BaNiS2 (P4/nmm), substitutional Fe on the Ni site (Fe_Ni), dopant: Fe, 25% | PBEsol (remark: doubtful) | a: 4.360 angstrom | length of lattice vector c: 8.787 angstrom | average distance from the dopant site to its 5 nearest neighbors: 2.288 angstrom | relative variation of the volume per atom: 0.788 %
BrI2K3 (10-10) surface (P-3m1), 8.6 Å thick film | PBE | ionization potential (IP): 4.75 eV
rock-salt SnTe (Fm-3m), Br substituting for Te, 1 in 16 | PBEsol | a: 6.284 angstrom | average distance from the dopant site to its 6 nearest neighbors: 3.198 angstrom | relative variation of the volume per atom: 0.292 %
AgSe (F-43m), substitutional Li on the Ag site (Li_Ag), on 1 of 16 sublattice sites | PBE | a: 5.953 angstrom | average distance from the dopant site to its 4 nearest neighbors: 2.579 angstrom | relative variation of the volume per atom: -0.545 %
N5Ta2W3 (P-6m2) | PBEsol | near-Fermi-level density of states (DOS, window half-width ≈ 0.4 eV): 0.371 states/eV per atom
Al2BiP (R-3m), biaxially strained by -1.2% in the (0001) plane | LDA | near-Fermi-level density of states (DOS, window half-width ≈ 0.4 eV): 0.384 states/eV per atom
Ir2NiPtSi4 (Pm), neutral missing Si atom (v_Si) (site 3 of 4), 32-atom cell, chemical potentials of the pure elements | MACE-MPA-0 (machine-learned potential) | defect formation enthalpy ΔHf: 2.31 eV
ZB gallium(III) arsenide (1 1 0) surface, 10.0 Å thick film | AM05 | surface energy γ: 0.65 J/m2; vs experiment: surface energy = 0.87 J/m² ((110) face, fracture energy, fracture experiments)
Al3As2P (Cm), neutral native P interstitial (P_i), supercell size: 36 atoms | PBE | maximum atomic displacement in the host lattice: 1.114 angstrom
Ga4AlN5 (I-4) | PBEsol | a: 7.071 angstrom | length of lattice vector c: 4.473 angstrom | ρ_calc: 5.583 g cm⁻³ | average nearest-neighbor distance ⟨dNN⟩: 1.918 angstrom | shortest interatomic distance: 1.892 angstrom
PbSe (lead(II) selenide) (Cmcm), ultrathin sheet, 2-layer-thick film | rev-vdW-DF2 | ionization potential (IP): 4.64 eV
ScInAl2O6 (P-3m1), (10-10) surface, 11.2 Å film | PBEsol | ionization potential (IP): 5.77 eV
löllingite-type ruthenium diarsenide (0 1 0) surface, 15.4 Å thick film | HSE06 (remark: doubtful: the step to a band edge, which was taken from another method's bands, may not hold here) | electron affinity: 4.73 eV
ordered AlP0.25As0.75 (Amm2) | SevenNet-l3i5 (machine-learned potential) | heat of formation: -0.54 eV atom⁻¹
C6Si5Sn (P3m1) | PBE+D3 | calculated widest DOS gap near the Fermi level EF: 0.742 eV | calculated HOMO-LUMO gap: 0.742 eV
Al6O12W (R-3) | PBE0 | calculated electronic band gap: 5.32 eV
R8 Si (R-3), (11-20) surface, 7.0 Å film, hydrogen-capped | HSE06 | calculated minimum direct band gap: 2.102 eV; vs experiment: bulk Si (Fd-3m): smallest direct gap = 3.48 eV
Sc2AlGaO6 (R3) | SevenNet-0 (machine-learned potential) | GH: 79.74 GPa | VRH-averaged elastic modulus E: 208.1 GPa | max. Γ phonon freq. (computed cell): 655.9 cm^-1 | ΔH_mix relative to ScAlO3 (R3c) and ScGaO3 (R3c): 2.971 meV per atom
ordered Si0.375Ge0.625 (P-43m) | Tersoff (force field) | volume: 21.6 Å³/atom
ordered Al0.5In0.5N (P-4m2) | PBEsol | θD^el: 535.8 K
AlAs2B (P-4m2), neutral missing B atom (v_B), supercell size: 32 atoms | PBE+D3(BJ) (remark: doubtful: the moment doesn't fit the electron count, so bands are partly filled on this k-mesh) | calculated widest DOS gap near the Fermi level EF: 0.473 eV | calculated HOMO-LUMO gap: 0.000 eV
P (phosphorus), Sb at a substitutional site (Sb_P) in a sheet, biaxial strain ε∥ = +0.8%, Sb doping level 12.5% | PBE | geometric thickness (center to center of the outermost atoms): 2.588 angstrom | average distance from the dopant site to its 3 nearest neighbors: 2.559 angstrom | areal strain based on area per atom: 0.000 %
As2MoNb (1 0 0) surface (Imm2), 6.7 Å thick film | r2SCAN | electron work function: 4.31 eV
NbSi4Y (Amm2) | PBE | near-Fermi-level density of states (DOS, window half-width ≈ 0.4 eV): 0.271 states/eV per atom
IrSbTe (Pca21), (100) surface, 9.6 Å film | PBE | ionization potential (IP): 4.69 eV
rock-salt indium monotelluride | SevenNet-0 (machine-learned potential) | volume: 31.3 Å³/atom; vs experiment: volume = 29.22 Å³/atom (diffraction)
Mo3Nb2 (C2/m) | WC | near-Fermi-level density of states (DOS, window half-width ≈ 0.2 eV): 0.552 states/eV per atom
2H-silicon carbide | PBE | heat of formation: -0.27 eV atom⁻¹; vs experiment: SiC (phase not stated): formation enthalpy = -15 kcal/mol, or -0.325 eV/atom (298 K)
rock-salt tantalum monocarbide (Fm-3m), neutral missing Ta atom (v_Ta), supercell size: 32 atoms | PBEsol | average outward relaxation of the first-neighbor shell around the defect: 0.015 angstrom | maximum atomic displacement in the host lattice: 0.062 angstrom
Si2Tc2Th (I4/mmm), substitutional La on the Th site (La_Th), +1.6% biaxial strain in the (001) plane (indexed on the ordered cell), 1 in 5 | PET-OMat-S (machine-learned potential) | substitution energy: 0.48 eV
Pt3Sc2Si2 (0 1 0) surface (Pbam), 13.0 Å thick film | PBEsol | near-Fermi-level density of states (DOS, window half-width ≈ 0.2 eV): 0.412 states/eV per atom
Br3Cl5TaY (P1) | PBE+D3(BJ) (remark: doubtful) | conduction-band effective mass: 2.15 m_e